Crystal, Space group, Case, Theory, Remark, Theoretical VBM–CBM gap [eV], measured
VNbO4, P-421m, "(100) face, film 7.0 angstroms in thickness", vdW-DF, -, 0.24, -
Au3Cu2, C2/m, -, HSE03+SOC, -, 0.00, -
Sb4SiSe2S6, R3m, -, PBEsol+D3, -, 0.73, -
CaAgBi, P63mc, "(10-10) face, film 4.2 angstroms in thickness", r²SCAN+D4, -, 0.64, -
Ba2CaRuO6, Fm-3m, -, HSEsol, not the ground state, 0.00, -
Na3H2I, -, "(100)-cut slab, ~9 Å thick, indexed on the ordered crystal's axes, outermost Na replaced by Ag", HSE06 hybrid DFT, -, 3.05, -
Hf2V2C3N, C2/m, -, HSE06 hybrid DFT, -, 0.00, -
Fr2Tl3I5, C2/m, "(010) face, film 7.6 angstroms in thickness", DFT (PBEsol), -, 2.50, -
La4SiGeBr4, P2/m, -, PBEsol+D3, -, 0.17, -
Ni2CoIn2, P-3m1, -, SOGGA11, -, 0.00, -
ScPtSn, -, "(110)-cut slab, ≈9-Å-thick layer", DFT-LDA, -, 0.00, -
VCr5, Cmmm, -, vdW-DF3-opt1, -, 0.00, -
Zr5In3, Fmmm, "(110) surface, 10.2 Å film", HSE06 hybrid DFT, -, 0.00, -
Nb2S, C2/m, "(100) face, film 6.8 angstroms in thickness", HSE06 hybrid DFT, -, 0.00, -
Fe4NiAl5, P4/mmm, "(110) surface, 6.1 Å film", HSE06 hybrid DFT, -, 0.00, -
scheelite-type ScVO4, I41/a, -, mTASK, -, 3.49, "ScVO4 (I41/amd): optical gap = 3.49 eV (77 K, lowest band of the luminescence excitation spectrum)"
Hf3Zr2SSe9, Cm, -, optB88-vdW, -, 0.46, -
YInI6, C2, "free-standing 2D crystal, layer count 1", r²SCAN+D3(BJ), -, 2.19, -
TiPdSi, P-62m, "(10-10) face, film 9.2 angstroms in thickness", HSE06 hybrid DFT, -, 0.00, -
Ta2InSe2S2, Imm2, -, HSE06 hybrid DFT, -, 0.00, -
Na2In2AsP, P-1, -, HSE06 hybrid DFT, -, 0.88, -
Pt3Ni7, C2/m, "(100) face, film 12.8 angstroms in thickness", r2SCAN meta-GGA, -, 0.00, -
Ba3Zn2Sn3Pb, Cm, -, DFT (PBEsol), -, 0.00, -
Fe4Ge, -, "(110) film, about 9 Å thick", HSEsol, -, 0.00, -